Volume, by material and method

### AgH3C5O3S (P-1)
| source | value | notes |
|---|---|---|
| r2SCAN | 11.06 Å³/atom | calculated |
| experiment | 10.92 Å³/atom | 293 K, diffraction |

### C6H10O (P212121)
| source | value | notes |
|---|---|---|
| r2SCAN+rVV10 | 7.8 Å³/atom | calculated |
| experiment | 8.45 Å³/atom | 150 K, diffraction |

### Eu3Rh4Al12 (P63/mmc)
| source | value | notes |
|---|---|---|
| r2SCAN | 17.14 Å³/atom | calculated |
| experiment | 17.26 Å³/atom | 293 K, diffraction |

### Bi2ZnB2O7 (Pba2)
| source | value | notes |
|---|---|---|
| PBE0 | 12.23 Å³/atom | calculated |
| r2SCAN | 12.18 Å³/atom | calculated |
| PBE | 12.59 Å³/atom | calculated |
| PBEsol | 12.05 Å³/atom | calculated |
| vdW-DF3-opt2 | 12.2 Å³/atom | calculated |
| experiment | 12.13 Å³/atom | 293 K, diffraction |

### high-temperature tetragonal La2NiO4
| source | value | notes |
|---|---|---|
| HSE06 | 13.37 Å³/atom | calculated |
| r2SCAN | 13.41 Å³/atom | calculated |
| PBE | 14.55 Å³/atom | calculated |
| PBEsol | 13.84 Å³/atom | calculated |
| PET-OMat-S (machine-learned potential) | 13.71 Å³/atom | calculated |
| experiment | 13.61 Å³/atom | diffraction |
| experiment | 13.52 Å³/atom | diffraction |

### H2Si2O3 (R-3)
| source | value | notes |
|---|---|---|
| r2SCAN+D3(BJ) | 11.95 Å³/atom | calculated |
| r2SCAN+D4 | 12.23 Å³/atom | calculated |
| PET-OMAD-S+D3(BJ) (machine-learned potential) | 11.54 Å³/atom | calculated |
| rev-vdW-DF2 | 12.44 Å³/atom | calculated |
| r2SCAN+rVV10 | 12.08 Å³/atom | calculated |
| experiment | 12.80 Å³/atom | 29 K, diffraction |

### BaMn2P2 (I4/mmm)
| source | value | notes |
|---|---|---|
| PBEsol | 17.74 Å³/atom | calculated |
| r2SCAN+D3 | 20.85 Å³/atom | calculated |
| PBE | 18.54 Å³/atom | calculated |
| LDA | 17.25 Å³/atom | calculated |
| r2SCAN | 21.3 Å³/atom | calculated |
| experiment | 21.29 Å³/atom | diffraction |

### C12H7NO3 (P-1)
| source | value | notes |
|---|---|---|
| HSE06+D3 | 9.987 Å³/atom | calculated |
| r2SCAN+D3(BJ) | 9.654 Å³/atom | calculated |
| rVV10 | 9.641 Å³/atom | calculated |
| r2SCAN+rVV10 | 9.51 Å³/atom | calculated |
| experiment | 10.20 Å³/atom | 293 K, diffraction |

### Rb2Se3 (Cmc21)
| source | value | notes |
|---|---|---|
| r2SCAN | 34.49 Å³/atom | calculated |
| r2SCAN+rVV10 | 33.03 Å³/atom | calculated |
| PBEsol | 32.21 Å³/atom | calculated |
| PET-OMAD-S (machine-learned potential) | 32.16 Å³/atom | calculated |
| PBE | 35.38 Å³/atom | calculated |
| experiment | 34.02 Å³/atom | diffraction |

### Ag2SO3 (P21/c)
| source | value | notes |
|---|---|---|
| HSE06 | 15.34 Å³/atom | calculated |
| PET-OMAD-S (machine-learned potential) | 14.26 Å³/atom | calculated |
| PBEsol | 14.29 Å³/atom | calculated |
| r2SCAN+D4 | 14.35 Å³/atom | calculated |
| r2SCAN | 14.64 Å³/atom | calculated |
| experiment | 14.69 Å³/atom | diffraction |

### C16H18Cl2N2OZn (P-1)
| source | value | notes |
|---|---|---|
| r2SCAN+rVV10 | 10.27 Å³/atom | calculated |
| experiment | 11.18 Å³/atom | 293 K, diffraction |

### C18H18Cl2N2O2 (P-1)
| source | value | notes |
|---|---|---|
| PET-OMat-S+D3(BJ) (machine-learned potential) | 9.93 Å³/atom | calculated |
| r2SCAN+rVV10 | 9.56 Å³/atom | calculated |
| r2SCAN+D3(BJ) | 9.675 Å³/atom | calculated |
| rVV10 | 9.728 Å³/atom | calculated |
| experiment | 10.47 Å³/atom | 295 K, diffraction |

### C11H17NO3 (P1)
| source | value | notes |
|---|---|---|
| r2SCAN+D3(BJ) | 8.382 Å³/atom | calculated |
| HSE06+D3 | 8.491 Å³/atom | calculated |
| r2SCAN+D4 | 8.456 Å³/atom | calculated |
| r2SCAN+rVV10 | 8.3 Å³/atom | calculated |
| rVV10 | 8.294 Å³/atom | calculated |
| experiment | 8.79 Å³/atom | 150 K, diffraction |

### B2 ScPt (Pm-3m)
| source | value | notes |
|---|---|---|
| r2SCAN | 17.72 Å³/atom | calculated |
| PBEsol | 17.32 Å³/atom | calculated |
| PBE0 | 17.75 Å³/atom | calculated |
| PBE | 18.02 Å³/atom | calculated |
| LDA | 16.83 Å³/atom | calculated |
| experiment | 17.45 Å³/atom | diffraction |
| experiment | 17.48 Å³/atom | diffraction |

### CrB-type SrGe (Cmcm)
| source | value | notes |
|---|---|---|
| r2SCAN+SOC | 28.81 Å³/atom | calculated |
| PBE | 29.31 Å³/atom | calculated |
| PBEsol | 27.91 Å³/atom | calculated |
| r2SCAN+rVV10 | 28.39 Å³/atom | calculated |
| r2SCAN | 28.8 Å³/atom | calculated |
| experiment | 28.46 Å³/atom | diffraction |

### BiAlSCl4 (I-4)
| source | value | notes |
|---|---|---|
| r2SCAN+rVV10 | 27.3 Å³/atom | calculated |
| experiment | 27.54 Å³/atom | diffraction |